crystal	symmetry	system	theory	volume per atom [Å³/atom]	expt.
BaTa2O6	P-31m	-	SevenNet-l3i5 (machine-learned potential)	16	-
hexagonal MgY2N	No. 194	-	r2SCAN	22	-
monoclinic K2Cd2OSe2	No. 12	biaxial ε_∥ = +3%, (010) plane	LDA	25	-
orthorhombic Ca2SiO4 (calcium orthosilicate)	No. 55	-	r2SCAN	11	Ca2SiO4 (P21/c): volume 12.36 Å³/atom (diffraction)